DFT results

[PBEsol] tetragonal W5Si3, +0.8% (110) biaxial strain: volume per atom = 14.3 Å³ per atom
[r2SCAN] NiCr2SnO6 [R3], +0.75% biaxial strain in the (11-20) plane: volume per atom = 10.5 Å³ per atom
[PET-OMAD-S (machine-learned potential)] Li8Si [I4/mmm]: volume per atom = 17.2 Å³ per atom
[r²SCAN+D3(BJ)] monoclinic C3H9ClSi [P21/m]: volume per atom = 10.8 Å³ per atom; vs experimental value: volume = 11.72 Å³/atom (157 K, diffraction)